- LiCd2P2 (I4/mmm): r2SCAN volume 21 Å3/atom
- rhombohedral Ir3Sn2S2 (R-3m): PBEsol volume 18 Å3/atom
- rock-salt SrO (Fm-3m), +2.25% isotropic strain within the (001) plane: rigid-ion Morse (force field) volume 18 Å3/atom; vs expt.: unstrained SrO (Fm-3m): volume = 17.19 Å³/atom (298 K, diffraction)
- zinc-blende AlP (F-43m), -3% biaxial strain in the (001) plane: PBEsol volume 20 Å3/atom
- CsCl-type PdIn: r2SCAN volume 17 Å3/atom
- cubic Al3InSb4 (P-43m): LDA volume 29 Å3/atom
- trigonal Ti2HfCN2 (P3m1): PBEsol volume 10 Å3/atom
- hcp Mg: PBEsol volume 23 Å3/atom; vs expt.: volume = 23.24 Å³/atom (diffraction)
- β-PdCu, under an applied pressure of 10 GPa: CHGNet 0.3.0 (machine-learned potential) volume 13 Å3/atom; vs expt.: PdCu (Pm-3m) at ambient pressure: volume = 13.34 Å³/atom (diffraction)
- orthorhombic TiAl (Pnma): r2SCAN volume 16 Å3/atom
- rock-salt BaSe (Fm-3m), at 4 GPa: rev-vdW-DF2 volume 33 Å3/atom; vs expt.: BaSe (Fm-3m) at ambient pressure: volume = 35.94 Å³/atom (diffraction)
- rhombohedral Ga2PSb (R-3m): PET-OMat-S (machine-learned potential) volume 21 Å3/atom
- rhombohedral RbO3Br (R3m), +0.5% isotropic strain within the (0001) plane: r2SCAN volume 18 Å3/atom
- L12 AlCu3: LDA volume 12 Å3/atom
- tetragonal Hg2TeSe (P-4m2): Stillinger-Weber (force field) volume 31 Å3/atom
- trigonal AgCuIn2 (P3m1): PBEsol volume 19 Å3/atom
- tetragonal TaCo2Ag (P4/mmm): LDA volume 13 Å3/atom
- tetragonal CaC2 (I4/mmm), under an applied pressure of 5 GPa: PET-MAD-S 1.6 (machine-learned potential) volume 15 Å3/atom; vs expt.: CaC2 (P-1) at ambient pressure: volume = 16.32 Å³/atom (diffraction)
- stumpflite (PtSb): r2SCAN volume 21 Å3/atom; vs expt.: volume = 20.20 Å³/atom (diffraction)
- tetragonal CuInTe2 (I-42d): LDA volume 29 Å3/atom; vs expt.: volume = 29.33 Å³/atom (diffraction)
- trigonal InAl3N4 (P3m1): PET-MAD-S 1.6 (machine-learned potential) volume 12 Å3/atom
- trigonal TaNbC2 (P-3m1): r2SCAN volume 12 Å3/atom
- cubic Pt (Fm-3m): PET-OMat-S (machine-learned potential) volume 16 Å3/atom; vs expt.: volume = 15.08 Å³/atom (diffraction)
- sulvanite Cu3NbSe4 (P-43m): PBEsol volume 22 Å3/atom
- rock-salt LiCl (Fm-3m): WC volume 16 Å3/atom; vs expt.: volume = 17.00 Å³/atom (diffraction)
- orthorhombic VMoN2 (Imm2): PBEsol volume 9 Å3/atom
- CdZnSe2 (P-4m2): PBEsol volume 25 Å3/atom
- hcp Y: PBE volume 33 Å3/atom; vs expt.: volume = 33.01 Å³/atom (diffraction)
- rock-salt SrS (Fm-3m), +3% biaxial strain in the (111) plane: PET-MAD-S 1.6+D3(BJ) (machine-learned potential) volume 28 Å3/atom; vs expt.: unstrained SrS (Fm-3m): volume = 27.27 Å³/atom (diffraction)
- cubic SnGe (F-43m): PBE volume 30 Å3/atom
- CsCl-type RuAl: revPBE volume 14 Å3/atom; vs expt.: volume = 13.39 Å³/atom (diffraction)
- cubic Li3Sb, +1.6% isotropic strain within the (001) plane: r2SCAN volume 18 Å3/atom; vs expt.: unstrained Li3Sb (Fm-3m): volume = 17.64 Å³/atom (diffraction)